Computed values

At the PET-OMat-S (machine-learned potential) level, LaCoIrGe2 (I-4m2, No. 119) shows an atomic volume of 18.2 Å³ per atom.
According to rev-vdW-DF2, the (11-20) surface of ordered In0.75Ga0.25As (P3m1, No. 156) (6.3 Å film) has a calculated band-gap energy of 0.92 eV. Experiment gives bulk In0.75Ga0.25As (alloy, F-43m) a band gap of 0.57 eV (12 K, band-to-band photoluminescence peak).
According to r2SCAN meta-GGA, a Ca atom occupying a Ti lattice site in α-PbO2-type titanium dioxide (1 in 8) (remark: doubtful: it includes the strain energy of another functional's geometry) has an energy of substitution of 5.93 eV.
At the AM05 level, Ca3La3Sn4 (Amm2, No. 38) shows a density of states N(E) averaged over approximately EF ± 0.4 eV of 0.649 states/eV per atom.
According to HSE06 hybrid DFT, SrPdAuGa2 (Cmme, No. 67) (remark: doubtful: this method may have relaxed the cell to another structure than the given one) has a density of states N(E) averaged over approximately EF ± 0.4 eV of 0.395 states/eV per atom.
At the HSE06 hybrid DFT level, the (001) surface of tantalum dioxide (P21/c, No. 14) (10.1 Å film) (remark: doubtful: it includes the strain energy of another functional's geometry) shows an E_surf of 0.93 J/m^2.
At the GGA-PBEsol level, Ni2CuAl5 (R3m, No. 160) shows a bulk modulus B of 116 GPa.
At the GGA-PBEsol level, the (11-20) surface of Ti2InN (R-3m, No. 166) (9.2 Å film) shows an E_surf of 1.92 J/m^2.
According to PBEsol+DMFT, the (001) surface of Mo3Al2C (P4132) (5.1 Å film) has a calculated band-gap energy of 0.00 eV. In the lab, bulk Mo3Al2C (P4132) shows a band gap of 0 eV (a metal, no gap).
According to N12, an Ir atom occupying a Si lattice site in reidite (zirconium silicate) (12.5% Ir) has a calculated largest energy gap near the Fermi level of 1.433 eV and a calculated energy separation between the highest filled and lowest empty states of 0.090 eV. Experiment gives undoped ZrSiO4 (body-centred tetragonal, I41/amd) a band gap of 6.5 eV (approximate experimental value).
At the HSE06 hybrid DFT level, GaAl3B4N8 (Cm, No. 8) shows a calculated largest energy gap near the Fermi level of 5.410 eV and a calculated energy separation between the highest filled and lowest empty states of 5.410 eV.
According to DFT-LDA, the (10-10) surface of Rb2LiCrI6 (P-3m1, No. 164) (20.5 Å film) has an electron affinity of 4.34 eV.